DFT results

At the r²SCAN level, Na7Sr8CaMn8H48 (F222) shows a cell volume per atom of 11 Å^3/atom.
According to r²SCAN, SrPt3Cu2 (P6/mmm) has a bulk modulus B of 149 GPa.
At the r²SCAN level, LaSnSbO6 (P312) shows a calculated energy gap of 4.0 eV.
According to r²SCAN, MgHf4N5 (C2/m) has a bulk modulus B of 253 GPa.
At the r²SCAN+rVV10 level, Ho3GaTe2 (Immm) shows a shear modulus of 38 GPa and an E-modulus of 96 GPa.
According to r²SCAN, the (211) facet of Pr2CdSi2 (P4/mbm) has a surface energy per unit area of 1.1 J/m².
At the derived from HSE06, and from the study of doping limits (r²SCAN+rVV10, against HSE06's band edges) level, ordered Mg0.25Hg0.75Te (P-43m) shows a separation of the n-type and p-type Fermi-level pinning energies of 1.00 eV.
At the r²SCAN, against HSE06's band edges level, an Al-for-Si substitution (AlSi) in Zn2SiO4-IV shows an acceptor CTL w.r.t. VBM of 1.71 eV and a deepest defect level measured from the nearest band edge of 1.71 eV.
According to HSE06, Mg3Al14O24 (Cm) has a calculated minimum direct band gap of 6.62 eV, a mass density of 3.61 g/cm³ and an energy above the lowest-energy combination of other phases of 20 meV per atom.
According to r²SCAN+rVV10, Sc2GeS (R-3m) has a shear modulus of 52 GPa and an E-modulus of 131 GPa.
At the r²SCAN level, ScPtAl5 (P4/mmm) shows a bulk modulus B of 110 GPa.
According to HSE06, Li2Cd3O4 (R-3m) has a calculated minimum direct band gap of 2.01 eV and a calculated energy gap including spin-orbit interaction of 1.93 eV.
At the r²SCAN level, the (031) surface of YCu6Al6 (Immm) shows a surface energy per unit area of 1.7 J/m².
At the the study of adsorption in HSE06+D4 (starting from r²SCAN's structures) level, the (100) facet of Zn2MnTa2O8 (C2/c) shows a HSE06-D4 adsorption energy of CO of -0.35 eV.
At the RPBE level, the (001) surface of Cu17Ag23 (P1) shows a surface energy per unit area of 0.7 J/m².
At the r²SCAN level, the (101) facet of Ti5Si4 (Pnma) shows a surface energy per unit area of 2.0 J/m².
At the r²SCAN level, PdGeS (Pca21) shows an electronic dielectric permittivity ε_el (r2SCAN meta-GGA) of 21.51.
According to r²SCAN, CaLu2Te4 (P2/m) has a formation energy of -1.7 eV/atom.
At the GGA-PBEsol level, Zr4O (R-3) shows a magnetization M of 0.0 μB/atom.
At the RPA on RPBE's orbitals, for r²SCAN+rVV10's lowest face level, Ti4C3 (C2/m) shows a surface formation energy calculated within the random-phase approximation (RPA) of 2.15 J/m².
At the r²SCAN level, the Se interstitial (Se_{i}) in AlRuO4 (P21/c) (remark: with one Al atom pushed out of its site, may include the filling of a band, with the framework broken) shows a binding energy of a single interstitial Se atom of -1.09 eV.
At the HSE06 level, gunningite (ZnSO4·H2O) shows a calculated minimum direct band gap of 6.71 eV.
According to HSE06, In2O3 (Pbcn) has a calculated minimum direct band gap of 2.53 eV, a calculated energy gap including spin-orbit interaction of 2.53 eV, a mass density of 7.52 g/cm³ and an energy above the lowest-energy combination of other phases of 51 meV per atom. In the lab, In2O3 (Ia-3) shows a band gap of 2.95 eV (ceramic, diffuse reflectance) and a band gap of 2.8 eV (indirect). In the lab, In2O3 (cubic Tl2O3 type, Ia-3) shows a density of 7.14 g/cm³.
According to r²SCAN, the (011) facet of Ca3MgTi8F40 (Cm) has a surface energy per unit area of 0.2 J/m².
According to HSE06, as a correction to r²SCAN+rVV10, the (100) surface of KBaBiWO6 (F-43m) (against: GaAs) (remark: about 1.9 eV more on a face of like energy; a learned potential puts a cut that couldn't be used 0.07 J/m² lower; the crystal distorts in a learned potential) has an E_vac − E_VBM (HSE06) of 3.99 eV and an E_vac − E_C (HSE06) of 1.01 eV.
According to r²SCAN, the (010) facet of GdGa (Cmcm) has a workfunction of 2.8 eV.
At the HSE06 level, Li2ZnSiS4 (I-4) shows a calculated energy gap of 4.5 eV. Experiment gives Li2ZnSiS4 (orthorhombic) a band gap of 3.9 eV.
According to DD-r²SCANH with spin-orbit coupling, RbCu3S2 (C2/m) has a calculated energy gap of 1.7 eV.
According to HSE06, Ga2TeS2 (Cc) has a cell volume per atom of 25 Å^3/atom.
According to r²SCAN+rVV10, Ga3AlN4 (Pm) has a mass density of 5.48 g/cm³, an energy above the lowest-energy combination of other phases of 4 meV per atom and an E_coh per atom of 4.95 eV/atom.
At the r²SCAN level, the (112) facet of WMn2B4 (Immm) (remark: on (112), with the saddle 0.25 eV below the gas) shows a kinetic barrier to dissociative adsorption of H2 gas with the r2SCAN meta-GGA of 0 eV.
According to r²SCAN, Sr3Sn2O7 (I4/mmm) has a magnetization M of 0.0 μB/atom.